MoS3 (molybdenum trisulphide) [#74] was studied in HISS, where its mean density of states in a window of roughly ±0.2 eV centred on EF equals 0.471 states/eV per atom. Within PBEsol, CoAl3 [#63] is found to have a lowest optical phonon frequency at Γ (imaginary shown as negative) of 154.4 cm-1, an electron-phonon interaction constant lambda of 0.338 and an electron mean free path (EMFP) at 300 K of 7.810 nm. SrPtCuZn [#160] (uniaxially strained by +1.6% along [1-100]) was studied in PET-OMat-S (machine-learned potential), where its lowest optical phonon frequency at Γ (imaginary shown as negative) equals 64.30 cm-1. Hf2In2N [#166] (at a pressure of 12 GPa) was studied in PBEsol, where its lowest optical phonon frequency at Γ (imaginary shown as negative) equals 56.04 cm-1. Within PBE0+SOC, NaIn2I3 [Immm] (-3% biaxial strain in the (010) plane) is found to have a theoretical Eg of 2.48 eV. Sn6SiO8 [F-43m] was studied in MACE-MPA-0 (machine-learned potential), where its polycrystalline longitudinal elastic wave velocity vl equals 2.808 km/s, its shear sound speed (polycrystalline) equals 1.477 km/s and its Debye temperature from elastic constants equals 184.2 K. AgCuMgSnTe4 [#82] (uniaxially strained by -2% along [001]) was studied in PBEsol, where its mean atomic volume equals 30.8 Å^3/atom. HfZr3Au2 [#99] was studied in HSE06, where its mean density of states in a window of roughly ±0.2 eV centred on EF equals 0.313 states/eV per atom, its VRH shear modulus G equals 57.59 GPa, its Hill Young's modulus EH equals 150.5 GPa, its elastic tensor component C11 equals 203.6 GPa, its elastic tensor component C12 equals 78.82 GPa and its elastic tensor component C13 equals 107.6 GPa. CaGa2S2Se2 [#66] was studied in HSE06, where its theoretical direct gap Eg,dir equals 3.308 eV. CdZn4Se5 [#160] (biaxially strained by -1.5% in the (0001) plane) was studied in revM11 (remark: doubtful: the k-mesh, or the interpolation on it, may be too coarse), where its theoretical direct gap Eg,dir equals 7.703 eV. Measurements on Cd0.2Zn0.8Se (alloy, zincblende, F-43m) find a band gap of 2.37 eV (film, 300 K, spectroscopic ellipsometry). Within HSE06, V6Mo [R-3] is found to have a mean density of states in a window of roughly ±0.2 eV centred on EF of 1.031 states/eV per atom. Within r2SCAN+D3(BJ), CsZnBiBr6 [#149] is found to have a lowest optical phonon frequency at Γ (imaginary shown as negative) of 23.88 cm-1, an average electronic part of the relative permittivity of 3.364, a directionally averaged long-wavelength refractive index of 1.834 and an optical birefringence (extraordinary minus ordinary) of -0.229. Ge7C [#38] (+1.6% (001) biaxial strain, out-of-plane dimension fixed) was studied in PET-MAD-S 1.6 (machine-learned potential), where its E_strain equals 5.422 meV/atom and its average of the two in-plane principal stresses (tension taken as positive) equals 2.632 GPa. Within PBEsol, KNa3Cu2As2 [Pm] is found to have a mean atomic volume of 22.3 Å^3/atom. Zr2CN4 [#164] was studied in PBEsol, where its formation energy from the elements equals -1.18 eV per atom. BiSb3Nb4O16 [#1] was studied in r2SCAN, where its lattice parameter along the a axis equals 5.535 Å, its b lattice parameter equals 7.645 Å, its c lattice constant equals 8.145 Å, its density ρ equals 5.946 g/cc and its average nearest-neighbor distance equals 1.928 Å.